First-principles data

Task: estimate the PBEsol result for the (10-10) surface of delafossite AgAlO2 (space group R-3m) (5.8 Å film).
Answer: computed band-gap energy 0.00 eV
Measurements on bulk AgAlO2 (R-3m) find an optical gap of 3.6 eV (powder, diffuse reflectance).